PBE+D3(BJ) predicts that Hf2S2SeTe (P3m1) has a density of 7.271 g/cm³, a mean distance to the nearest neighbour of 2.631 Å, a lattice constant a of 3.604 Å, a lattice constant c of 12.74 Å and a mean distance from the Hf site to its 6 nearest neighbours of 2.676 Å. DFT (PBEsol) gives lithium zinc oxide (Li2ZnO4) (I4_1/amd) a density of 3.525 g/cm³, a mean distance to the nearest neighbour of 1.885 Å, a lattice constant a of 5.843 Å, a lattice constant c of 7.905 Å and a mean distance from the Li site to its 4 nearest neighbours of 1.994 Å. DFT (PBE) gives an atomically thin sheet of ordered Sn0.5Ge0.5S2 (-1% uniaxial strain in its plane, at right angles to a shortest lattice vector) a calculated smallest direct gap of 1.099 eV. DFT (PBEsol) gives lithium carbide (LiC) (Immm) a volume of 11 Å³/atom. Measurements on it find a volume of 11.99 Å³/atom (diffraction).